{"compound": "MnCo2Ga", "space_group": "Fm-3m, No. 225", "system": "on the lattice of MnCo2Sb", "method": "r²SCAN", "remark": "doubtful", "bulk modulus [GPa]": 51}
{"compound": "NiSn", "space_group": "Pm-3m, No. 221", "method": "DFT-LDA", "bulk modulus [GPa]": 148}
{"compound": "CaMg7Sn4", "space_group": "P-43m, No. 215", "method": "PET-OMAD-S+D3(BJ) (machine-learned potential)", "bulk modulus [GPa]": 45}
{"compound": "wurtzite CdTe", "space_group": "P6_3mc, No. 186", "method": "PBE+D3", "bulk modulus [GPa]": 38, "expt.": "CdTe (zincblende, F-43m): bulk modulus 42.4 GPa"}
{"compound": "Si5CGe4", "space_group": "Imm2, No. 44", "method": "DFT-LDA", "bulk modulus [GPa]": 99}
{"compound": "MnFe2Co9", "space_group": "P4/mmm, No. 123", "method": "MEAM (force field)", "bulk modulus [GPa]": 204}
{"compound": "YTe", "space_group": "P6_3/mmc, No. 194", "method": "GGA-PBE", "bulk modulus [GPa]": 60, "expt.": "YTe (Fm-3m): bulk modulus 67 GPa (powder, high-pressure energy-dispersive XRD)"}
{"compound": "ordered In0.75Al0.25N", "space_group": "R3m, No. 160", "method": "CHGNet 0.3.0 (machine-learned potential)", "bulk modulus [GPa]": 118}
{"compound": "Ga3P2As", "space_group": "P3m1", "system": "on the lattice of In3P2As", "method": "GFN1-xTB (tight binding)", "bulk modulus [GPa]": 28}
{"compound": "Ge2SSe", "space_group": "R-3m", "method": "rev-vdW-DF2", "bulk modulus [GPa]": 60}
{"compound": "ordered HgSe0.5Te0.5", "space_group": "R3m, No. 160", "method": "MACE-MPA-0 (machine-learned potential)", "bulk modulus [GPa]": 38}
{"compound": "Mo2P3F3", "space_group": "Cmmm, No. 65", "method": "PET-MAD-S 1.6 (machine-learned potential)", "bulk modulus [GPa]": 99}
{"compound": "GaAl2P2As", "space_group": "Imm2, No. 44", "method": "PET-OMat-S (machine-learned potential)", "bulk modulus [GPa]": 74}
{"compound": "zinc-blende ZnTe", "method": "MACE-MPA-0 (machine-learned potential)", "bulk modulus [GPa]": 46, "expt.": "bulk modulus 51 GPa (zincblende)"}
{"compound": "MgCd2Te3", "space_group": "P6_3mc, No. 186", "method": "PET-OMAD-S+D3(BJ) (machine-learned potential)", "bulk modulus [GPa]": 42}
{"compound": "zinc-blende HfC", "method": "GGA-PBEsol", "bulk modulus [GPa]": 167, "expt.": "HfC (B1 NaCl, Fm-3m): bulk modulus 242 GPa (298 K)"}
{"compound": "TaRhCo2", "space_group": "P4/mmm, No. 123", "method": "PET-OMat-S (machine-learned potential)", "bulk modulus [GPa]": 240}
{"compound": "diamond-cubic Ge", "method": "DFT-LDA", "bulk modulus [GPa]": 72, "expt.": "bulk modulus 77 GPa (diamond structure, single crystal)"}
{"compound": "ordered Cd0.5Zn0.5O", "space_group": "P3m1, No. 156", "method": "GGA-PBE", "bulk modulus [GPa]": 102}
{"compound": "TiFe", "space_group": "Pm-3m", "method": "EAM (force field)", "bulk modulus [GPa]": 141}
{"compound": "Ti3NbSi4", "space_group": "Pmmm, No. 47", "method": "PET-OMAD-S (machine-learned potential)", "bulk modulus [GPa]": 139}
{"compound": "CaMgGe", "space_group": "F-43m", "method": "vdW-DF-cx", "bulk modulus [GPa]": 42}
{"compound": "Sc4Ti3O12", "space_group": "R-3, No. 148", "method": "GGA-PBE", "bulk modulus [GPa]": 182}
{"compound": "Al3As2Sb", "space_group": "P3m1, No. 156", "system": "on the lattice of Al3P2Sb", "method": "GGA-PBEsol", "bulk modulus [GPa]": 87}
{"compound": "B2 NiAl", "method": "GGA-PBEsol", "bulk modulus [GPa]": 173, "expt.": "bulk modulus 158 GPa"}
{"compound": "ScPt3", "space_group": "Pm-3m", "system": "on the lattice of ScGa3", "method": "MACE-MPA-0 (machine-learned potential)", "bulk modulus [GPa]": 138}
{"compound": "IrAl3", "space_group": "P-6m2, No. 187", "method": "GGA-PBEsol", "bulk modulus [GPa]": 122}
{"compound": "ordered CaBr0.5I1.5", "space_group": "P3m1, No. 156", "method": "SevenNet-l3i5+D3(BJ) (machine-learned potential)", "bulk modulus [GPa]": 14}
{"compound": "gray tin (Sn)", "method": "GFN1-xTB (tight binding)", "bulk modulus [GPa]": 59, "expt.": "bulk modulus 42.6 GPa (α (diamond cubic))"}
{"compound": "NaCl-type InAs", "method": "GGA-PBE", "bulk modulus [GPa]": 62, "expt.": "bulk modulus 40.6 GPa (rock-salt, high-pressure phase, extrapolated to zero pressure, EDXD)"}
{"compound": "In2GaN3", "space_group": "Pm", "method": "PET-OMat-S (machine-learned potential)", "bulk modulus [GPa]": 131}
{"compound": "CoAgAl2", "space_group": "P4/mmm, No. 123", "method": "PET-OMat-S (machine-learned potential)", "bulk modulus [GPa]": 115}